{"compound": "hexagonal Zr2SbP", "space_group": "P6_3/mmc", "method": "r²SCAN", "energy of formation [eV per atom]": -1.29}
{"compound": "Sm4Cu5P7", "space_group": "I-42m", "system": "(102) surface", "method": "r²SCAN", "work function [eV]": 3.97}
{"compound": "orthorhombic vanadium pentoxide", "space_group": "Pnma", "system": "(001) face", "method": "r²SCAN", "ionization potential [eV]": 9.12}
{"compound": "hexagonal ZrTi3", "space_group": "P6_3/mmc", "method": "GGA-PBEsol", "density [g/cm³]": 5.36, "energy above competing phases [meV/atom]": 38, "states at Fermi level [per eV per atom]": 1.16}
{"compound": "Y7ScZr8N16", "space_group": "P-1", "method": "r²SCAN", "energy of formation [eV per atom]": -1.98}
{"compound": "Mg2RuZn3", "space_group": "R-3m", "method": "r²SCAN", "net moment [μB per atom]": 0.00}
{"compound": "tetragonal lead titanate", "space_group": "P4mm", "method": "r2SCAN+rVV10", "volume [Å³ per atom]": 12.7, "measured": "volume = 12.62 Å³/atom (298 K, diffraction)"}
{"compound": "monoclinic CoNi3Ge4", "space_group": "Pm", "method": "r²SCAN", "remark": "the magnetic order is undecided", "largest atomic moment [μB]": 0.33, "magnetisation [T]": 0.00, "size of the spin polarisation at Fermi level [%]": 0.00, "lead of parallel spins over the best other order [meV per magnetic atom]": 0.0}
{"compound": "tetragonal Tl5Ag4Te4", "space_group": "I4/m", "method": "r2SCAN+rVV10", "net moment [μB per atom]": 0.00}
{"compound": "Hf2ZrInN", "space_group": "Cmcm", "method": "r²SCAN", "computed band gap [eV]": 0.00}
{"compound": "tetragonal Ag2BeSiTe4", "space_group": "I-4", "method": "HSE06+D3", "energy of formation [eV per atom]": -0.18}
{"compound": "orthorhombic Fe2Co3Ge", "space_group": "Cmmm", "method": "r²SCAN", "density [g/cm³]": 8.59, "energy above competing phases [meV/atom]": 35, "cohesive energy [eV/atom]": 4.74, "states at Fermi level [per eV per atom]": 0.23}